First-principles data

Gd₃Si₂S₈Br (C2/c, #15) by PBE+U -> average volume per atom 22.9 Å³/atom; vs lab value: volume 22.13 Å³/atom (diffraction)
Ga₂Ni₉Nb (P4/mmm, #123), (001) in-plane biaxial strain of -2% by DFT (PBEsol) -> average volume per atom 11.1 Å³/atom
Ga₂NSb (Cm, #8) by DFT-LDA -> average volume per atom 18.3 Å³/atom
In6PAs3Sb2 (P3m1) by r2SCAN meta-GGA -> average volume per atom 24.3 Å³/atom